When ScIn3O6 [R3] (+1.6% biaxial strain in the (0001) plane) is calculated with PBEsol (remark: doubtful), the harmonic average of the effective mass of holes over crystal directions is 2.130 m0.

We ran PET-OMAD-S (machine-learned potential) on L12 NbCo3 [Pm-3m] (-2% biaxial strain in the (001) plane) and found that its volume is 11.3 Å^3/atom.

When ordered CdS0.75Se0.25 [No. 6] is calculated with PBE, the CBM effective mass is 0.11 m0.

When ordered Cd0.25Hg0.75Se [No. 215] (-1.5% biaxial strain parallel to (001)) is calculated with PBEsol, the strain energy per atom is 1.556 meV atom⁻¹ and the mean in-plane stress σ∥ (positive = tensile) is -0.587 GPa.

When WMoSe4 [P-3m1] (-1.5% biaxial strain in the (0001) plane) is calculated with PBEsol, the theoretical direct gap Eg,dir is 1.412 eV. In experiments on unstrained WMoSe4 (alloy, P63/mmc), the smallest direct gap is 1.6 eV (80 K, reflectance).

When Mn2CoNi [Pmmm] is calculated with PBEsol (remark: not the ground state), the crystal density is 9.193 g/cc, the average nearest-neighbour interatomic distance is 2.392 Å, the lattice parameter along the a axis is 2.420 Å, the length of lattice vector b is 3.507 Å, the lattice parameter c is 4.842 Å and the average of the 12 shortest interatomic distances from the Mn site is 2.440 Å.

When CdGeSb2Te5 [P3m1] (-1% biaxial strain in the (0001) plane) is calculated with rev-vdW-DF2, the lattice strain Δd/d0 of the (0001) planes is 1.121 %.

When α-Si3N4 (+0.75% biaxial strain parallel to (0001)) is calculated with HSE06@PBE, the theoretical direct gap Eg,dir is 6.011 eV. In the lab, unstrained Si3N4 (P31c) shows an optical gap of 5.6 eV (powder, diffuse reflectance edge).

When SrCaGaTaO6 [No. 82] (+1.2% biaxial strain parallel to (001)) is calculated with PBEsol, the strain energy per atom is 2.536 meV atom⁻¹ and the mean in-plane stress σ∥ (positive = tensile) is 3.050 GPa.

We ran r2SCANh on YScAlN3 [No. 156] (under uniaxial strain of +1.6% in the [1-100] direction) and found that its theoretical direct gap Eg,dir is 2.623 eV.

We ran PBE on RbAgGeF6 [No. 156] (under uniaxial strain of -0.8% in the [0001] direction) and found that its average transverse strain is 0.096 %.

When Cd3Be3SSe5 [P3m1] is calculated with MACE-MPA-0+D3(BJ) (machine-learned potential), the C44 is 1.72 GPa, the polycrystalline Poisson's ratio ν (Hill average) is 0.422, the longitudinal wave velocity of the polycrystalline aggregate is 3.950 km s⁻¹, the speed of sound (shear waves, polycrystal) is 1.449 km s⁻¹ and the Debye temperature derived from elastic moduli is 175.3 K.